{"compound": "TaCo2Al", "space_group": "Fm-3m", "system": "-1% biaxial strain in the (001) plane", "method": "r2SCAN", "near-Fermi-level density of states (DOS, window half-width ≈ 0.2 eV) [states/eV per atom]": 0.202, "mean Fermi speed [10⁵ m/s]": 4.824, "spin polarization near the Fermi level [%]": 100, "largest local spin magnetic moment μ_spin [μB]": 1.157, "total energy per atom referenced to zero strain [meV per atom]": 3.012, "avg. in-plane stress (+ = tension) [GPa]": -3.563, "lab value": "unstrained TaCo2Al (Fm-3m): ordered moment = 0.75 μB (for Co)"}
{"compound": "VPtSe2Te2", "space_group": "No. 164", "method": "PBEsol+SOC", "near-Fermi-level density of states (DOS, window half-width ≈ 0.2 eV) [states/eV per atom]": 0.546, "largest local spin magnetic moment μ_spin [μB]": 1.369, "largest absolute orbital contribution to an atom's magnetic moment [μB]": 0.058}
{"compound": "AuZn5", "space_group": "No. 189", "method": "HSE06", "near-Fermi-level density of states (DOS, window half-width ≈ 0.2 eV) [states/eV per atom]": 0.131}
{"compound": "TiPtSi2", "space_group": "No. 47", "system": "ε_[010] = -1%, uniaxial", "method": "LDA", "near-Fermi-level density of states (DOS, window half-width ≈ 0.2 eV) [states/eV per atom]": 0.551, "mean Fermi speed [10⁵ m/s]": 4.667}
{"compound": "CoInSn", "space_group": "No. 216", "method": "LAK", "near-Fermi-level density of states (DOS, window half-width ≈ 0.2 eV) [states/eV per atom]": 0.769, "mean Fermi speed [10⁵ m/s]": 5.539}
{"compound": "NbAuIn", "space_group": "No. 194", "system": "same cell size and shape as NbAuAl", "method": "r2SCAN", "near-Fermi-level density of states (DOS, window half-width ≈ 0.2 eV) [states/eV per atom]": 0.639, "G_H [GPa]": 90.60, "Young's modulus E in the Hill approximation [GPa]": 243.2, "elastic tensor component C11 [GPa]": 421.8, "elastic tensor component C12 [GPa]": 266.3, "elastic tensor component C13 [GPa]": 157.7}
{"compound": "LuAl2", "space_group": "P6/mmm", "method": "WC", "near-Fermi-level density of states (DOS, window half-width ≈ 0.2 eV) [states/eV per atom]": 0.372, "mean Fermi speed [10⁵ m/s]": 6.275}
{"compound": "Ir7Ni2", "space_group": "P-31m", "method": "PBEsol", "near-Fermi-level density of states (DOS, window half-width ≈ 0.2 eV) [states/eV per atom]": 1.242}
{"compound": "Pt5Cu", "space_group": "P-6m2", "method": "r2SCAN", "near-Fermi-level density of states (DOS, window half-width ≈ 0.2 eV) [states/eV per atom]": 1.171}
{"compound": "ReSeTe", "system": "sheet", "method": "r2SCAN", "near-Fermi-level density of states (DOS, window half-width ≈ 0.2 eV) [states/eV per atom]": 0.668}
{"compound": "TiNb4C4", "space_group": "No. 87", "method": "optB86b-vdW", "near-Fermi-level density of states (DOS, window half-width ≈ 0.2 eV) [states/eV per atom]": 0.479}
{"compound": "Ca8Pd", "space_group": "No. 225", "method": "MS2", "remark": "doubtful", "near-Fermi-level density of states (DOS, window half-width ≈ 0.2 eV) [states/eV per atom]": 0.828}
{"compound": "TaTcIrAl", "space_group": "No. 131", "method": "LAK", "near-Fermi-level density of states (DOS, window half-width ≈ 0.2 eV) [states/eV per atom]": 0.082}
{"compound": "L10 CoPt", "system": "ε_[001] = +0.5%, uniaxial", "method": "PBEsol+SOC", "near-Fermi-level density of states (DOS, window half-width ≈ 0.2 eV) [states/eV per atom]": 1.125, "largest local spin magnetic moment μ_spin [μB]": 1.774, "largest absolute orbital contribution to an atom's magnetic moment [μB]": 0.091, "lab value": "CoPt (P4/mmm): ordered moment = 1.7 μB (for Co, on a powder)"}
{"compound": "ZrNbSiGe", "space_group": "No. 47", "method": "rev-vdW-DF2", "near-Fermi-level density of states (DOS, window half-width ≈ 0.2 eV) [states/eV per atom]": 0.570, "mean Fermi speed [10⁵ m/s]": 5.313}
{"compound": "La6In2AlGe", "space_group": "No. 22", "method": "r²SCAN+SOC", "near-Fermi-level density of states (DOS, window half-width ≈ 0.2 eV) [states/eV per atom]": 0.701}
{"compound": "Ge3C2", "space_group": "No. 119", "system": "at 2 GPa", "method": "vdW-DF-C09", "near-Fermi-level density of states (DOS, window half-width ≈ 0.2 eV) [states/eV per atom]": 0.297}
{"compound": "SnPd2Cu", "space_group": "No. 123", "method": "PBEsol", "near-Fermi-level density of states (DOS, window half-width ≈ 0.2 eV) [states/eV per atom]": 0.386, "mean Fermi speed [10⁵ m/s]": 7.008, "G_H [GPa]": 53.76, "Young's modulus E in the Hill approximation [GPa]": 145.6, "elastic tensor component C11 [GPa]": 214.8, "elastic tensor component C12 [GPa]": 134.5}
{"compound": "ordered Sc2Cd0.5Zn0.5Cu", "space_group": "No. 166", "system": "-1.5% biaxial strain parallel to (0001)", "method": "r²SCAN+D3(BJ)-ATM", "near-Fermi-level density of states (DOS, window half-width ≈ 0.2 eV) [states/eV per atom]": 0.703, "total energy per atom referenced to zero strain [meV per atom]": 4.970, "avg. in-plane stress (+ = tension) [GPa]": -2.985}
{"compound": "Y3Rh2CuIn3", "space_group": "No. 189", "method": "PBEsol", "near-Fermi-level density of states (DOS, window half-width ≈ 0.2 eV) [states/eV per atom]": 0.579}
{"compound": "Pt5CuP", "space_group": "No. 123", "system": "ε_[100] = +2.4%, uniaxial", "method": "PBEsol", "near-Fermi-level density of states (DOS, window half-width ≈ 0.2 eV) [states/eV per atom]": 0.790, "total energy per atom referenced to zero strain [meV per atom]": 3.696, "uniaxial tensile stress (negative in compression) [GPa]": 3.802}
{"compound": "GdCoPbSi2", "space_group": "No. 39", "system": "at 10 GPa", "method": "PBEsol+U", "near-Fermi-level density of states (DOS, window half-width ≈ 0.2 eV) [states/eV per atom]": 0.369, "spin polarization near the Fermi level [%]": 2.43, "largest local spin magnetic moment μ_spin [μB]": 6.900}
{"compound": "La2PtAs2", "space_group": "No. 194", "system": "biaxially strained by +3% in the (0001) plane, cell otherwise fixed", "method": "N12", "near-Fermi-level density of states (DOS, window half-width ≈ 0.2 eV) [states/eV per atom]": 0.093, "total energy per atom referenced to zero strain [meV per atom]": 29.15, "avg. in-plane stress (+ = tension) [GPa]": 6.113}
{"compound": "HfMoN2", "space_group": "No. 187", "system": "at 4 GPa", "method": "PBEsol", "near-Fermi-level density of states (DOS, window half-width ≈ 0.2 eV) [states/eV per atom]": 0.369}
{"compound": "Ti2InAl", "space_group": "P4/mmm", "method": "AM05", "near-Fermi-level density of states (DOS, window half-width ≈ 0.2 eV) [states/eV per atom]": 0.856, "mean Fermi speed [10⁵ m/s]": 3.038}
{"compound": "Pd8Ge", "space_group": "No. 139", "method": "optB88-vdW", "near-Fermi-level density of states (DOS, window half-width ≈ 0.2 eV) [states/eV per atom]": 1.199}
{"compound": "Cs2Lu2Bi2S", "space_group": "No. 139", "system": "+2.4% [100] uniaxial strain, lateral dimensions fixed", "method": "BLYP", "near-Fermi-level density of states (DOS, window half-width ≈ 0.2 eV) [states/eV per atom]": 0.286}
{"compound": "YFeIn5", "space_group": "No. 123", "method": "PBEsol", "remark": "not the ground state", "near-Fermi-level density of states (DOS, window half-width ≈ 0.2 eV) [states/eV per atom]": 0.594, "spin polarization near the Fermi level [%]": -45.15, "largest local spin magnetic moment μ_spin [μB]": 0.932}
{"compound": "Co2VGeSi2", "space_group": "No. 123", "method": "LDA", "near-Fermi-level density of states (DOS, window half-width ≈ 0.2 eV) [states/eV per atom]": 0.821, "largest local spin magnetic moment μ_spin [μB]": 0.000}
{"compound": "tantalum disulphide", "space_group": "No. 166", "system": "strained +0.75% in shear between [11-20] and [0001]", "method": "rev-vdW-DF2", "near-Fermi-level density of states (DOS, window half-width ≈ 0.2 eV) [states/eV per atom]": 0.504, "mean Fermi speed [10⁵ m/s]": 5.192, "total energy per atom referenced to zero strain [meV per atom]": 0.031, "tangential stress [GPa]": 0.068}
{"compound": "ordered Mo1.5W1.5Si", "space_group": "No. 155", "system": "-1% biaxial strain parallel to (0001)", "method": "vdW-DF3-opt2", "remark": "doubtful", "near-Fermi-level density of states (DOS, window half-width ≈ 0.2 eV) [states/eV per atom]": 0.454}
{"compound": "tantalum(IV) selenide", "space_group": "No. 166", "system": "+2.4% [1-100] uniaxial strain, lateral dimensions fixed", "method": "rev-vdW-DF2", "near-Fermi-level density of states (DOS, window half-width ≈ 0.2 eV) [states/eV per atom]": 0.577, "mean Fermi speed [10⁵ m/s]": 4.719, "total energy per atom referenced to zero strain [meV per atom]": 4.765, "uniaxial tensile stress (negative in compression) [GPa]": 2.815}